Computed values

[DFT (PBEsol)] monoclinic ordered Sn0.5Ge0.5S0.5Se0.5 (space group #8) (remark: doubtful: it relaxed to a cell whose proportions differ from the given one's by over 8%): V/N = 22.7 Å³/atom
[DFT (PBEsol)] WIr4Al5 (space group P4/mmm): V/N = 13.7 Å³/atom
[BEEF-vdW] monoclinic ZrPtSe2Te2 (space group #6): V/N = 27.3 Å³/atom
[DFT-LDA] BaSrCa2Zn2Te6 (space group Amm2): V/N = 29.4 Å³/atom
[r2SCAN meta-GGA] monoclinic ordered Ba0.25Sr0.75ZnIn (space group #6): V/N = 27.4 Å³/atom
[PET-OMAD-S (machine-learned potential)] tetragonal VAgAl2 (space group #123): V/N = 14.9 Å³/atom
[PET-MAD-S 1.6 (machine-learned potential)] Ta3HfC4 (space group Pmmm): V/N = 11.4 Å³/atom
[MS-PBEl] orthorhombic Zr2AlSi2 (space group #71): V/N = 17.2 Å³/atom
[optPBE-vdW] alpha-ZrSi (space group Pnma): V/N = 18.0 Å³/atom [experiment: volume = 17.41 Å³/atom (diffraction)]
[DFT (PBEsol)] rhombohedral MgGeN2 (magnesium germanium nitride) (space group #166), -1% biaxial strain in the (10-10) plane: V/N = 9.3 Å³/atom
[r2SCAN meta-GGA] Tl2AsBi (space group I-42d): V/N = 35.6 Å³/atom
[r2SCAN meta-GGA] monoclinic Ca4H6BrCl (space group #12): V/N = 14.5 Å³/atom
[PET-OMat-S (machine-learned potential)] inverse Heusler Fe2CoSi (space group F-43m), +1.5% biaxial strain in the (001) plane: V/N = 11.2 Å³/atom
[DFT (PBEsol)] orthorhombic Ti2Cr (space group #63), -1.2% uniaxial strain along [010]: V/N = 14.5 Å³/atom
[r2SCAN+SOC] trigonal LaPt2CuSi2 (space group #164): V/N = 17.8 Å³/atom
[MACE-MPA-0 (machine-learned potential)] tetragonal Zn3In (space group #139): V/N = 18.1 Å³/atom
[DFT (PBEsol)] orthorhombic ordered PbSe0.5Te0.5 (space group #26): V/N = 37.7 Å³/atom
[DFT (PBEsol)] ScAuGe (space group F-43m): V/N = 19.8 Å³/atom [experiment: ScAuGe (P63mc): volume = 18.34 Å³/atom (diffraction)]
[DFT (PBEsol)] rhombohedral Sn7S3Se4 (space group #160): V/N = 25.1 Å³/atom
[HISS] In2AlN2Sb (space group P3m1): V/N = 18.6 Å³/atom
[optB88-vdW] tetragonal LaCuAl3 (space group #107): V/N = 19.8 Å³/atom
[BEEF-vdW] monoclinic MgSnO3 (magnesium metastannate) (space group #11), -2.4% uniaxial strain along [010]: V/N = 13.5 Å³/atom
[DFT (PBEsol)] triclinic Ti4Ta4CrMo (space group #2), -1.2% biaxial strain in the (001) plane: V/N = 16.0 Å³/atom
[GAM] SrRuP (space group P4/nmm): V/N = 23.9 Å³/atom